We ran DFT (PBEsol) on W2GaSi3 (space group #99) and found that its ΔEf is -0.3 eV/atom.
We ran hybrid DFT (HSE06) on ordered Ta0.5Nb0.5GeSi (space group #12) and found that its ΔEf is -0.4 eV/atom.
When Sc2Te (space group #129) is calculated with TM, the ΔEf is -0.8 eV/atom.
When Rb2NaBeF6 (space group #225) is calculated with LAK (remark: doubtful: it includes the strain energy of another functional's geometry), the ΔEf is -2.9 eV/atom.
When Cd3Zn2S4Te (space group R3m) is calculated with TM (remark: doubtful: it includes the strain energy of another functional's geometry), the ΔEf is -0.6 eV/atom.
When Lu2C (space group P-3m1) is calculated with DFT (PBEsol), the ΔEf is -0.3 eV/atom.
When Ba2AuSi (space group R3m) is calculated with DFT (PBEsol), the ΔEf is -0.5 eV/atom.
When Cd2Ni3Si (space group #166) is calculated with rSCAN (remark: doubtful: it includes the strain energy of another functional's geometry), the ΔEf is -0.2 eV/atom.
When TiNb2WP4 (space group Pmm2) is calculated with r2SCAN+SOC, the ΔEf is -0.9 eV/atom.
When ordered Mg0.2Cd0.8S0.2Se0.8 (space group #44) is calculated with DFT (r2SCAN), the ΔEf is -0.9 eV/atom.
When Ag2ZnSiSe2S2 (space group #5) is calculated with hybrid DFT (HSE06), the ΔEf is -0.6 eV/atom.
When MoCu (space group #51) is calculated with WC (remark: doubtful: it includes the strain energy of another functional's geometry), the ΔEf is 0.2 eV/atom.
When SnPb3SSe3 (space group #25) is calculated with DFT (PBEsol), the ΔEf is -0.5 eV/atom.
We ran hybrid DFT (HSE06) on Ag2PbS3 (space group Cmc21) and found that its ΔEf is -0.1 eV/atom.
When NbVW (space group #156) is calculated with RPA@r2SCAN, the ΔEf is 0.0 eV/atom.
We ran SevenNet-l3i5 (machine-learned potential) on Ni3B (space group #167) and found that its ΔEf is -0.2 eV/atom. In the lab, Ni3B (orthorhombic, Pnma) shows a formation enthalpy of -88.9 kJ/mol (298 K).
We ran TPSS on PtNiAl2 (space group Cm) (remark: doubtful: it includes the strain energy of another functional's geometry) and found that its ΔEf is -0.8 eV/atom.
We ran DFT (r2SCAN) on Cu2CdGeSeS3 (space group #1) and found that its ΔEf is -0.5 eV/atom.
When BaYAgS2Se (space group Cmcm) is calculated with DFT (r2SCAN), the ΔEf is -1.9 eV/atom.
We ran hybrid DFT (HSE06) on Ti2Al (space group #194) and found that its ΔEf is -0.3 eV/atom.
When Sc3Pt2 (space group P-3m1) is calculated with PET-MAD-S 1.6 (machine-learned potential), the ΔEf is -1.2 eV/atom.
When ordered Hg0.375Cd0.625S (space group #160) is calculated with MS-B86bl (remark: doubtful: it includes the strain energy of another functional's geometry), the ΔEf is -0.4 eV/atom.
We ran DFT (r2SCAN) on TlYTe2 (space group R3m) and found that its ΔEf is -1.3 eV/atom.
We ran hybrid DFT (HSE06) on PtPdIn (space group #12) and found that its ΔEf is -0.7 eV/atom.
We ran MS2 on MgAuIn (space group F-43m) and found that its ΔEf is -0.4 eV/atom.
We ran PET-OMat-S (machine-learned potential) on La3SbBiAs (space group #15) and found that its ΔEf is -1.3 eV/atom.
When ordered Hg0.5Cd0.5Se0.5Te0.25S0.25 (space group #1) is calculated with DFT (PBEsol), the ΔEf is -0.3 eV/atom.
When ordered Hg0.4Mg0.6S0.4Te0.6 (space group #44) is calculated with hybrid DFT (HSE06), the ΔEf is -0.8 eV/atom.
We ran DFT (PBEsol) on Cr2Tl (space group I4/mmm) and found that its ΔEf is 0.6 eV/atom.
When Au4Sc (space group #87) is calculated with optPBE-vdW, the ΔEf is -0.6 eV/atom. Measurements on it find a formation enthalpy of -286.5 kJ/mol (high-temperature direct synthesis calorimetry).
When V6WSn (space group #200) is calculated with DFT (r2SCAN), the ΔEf is -0.1 eV/atom.
When Al4GeO8 (space group C2/m) is calculated with r2SCAN+D3(BJ)-ATM (remark: doubtful: it includes the strain energy of another functional's geometry), the ΔEf is -3.0 eV/atom.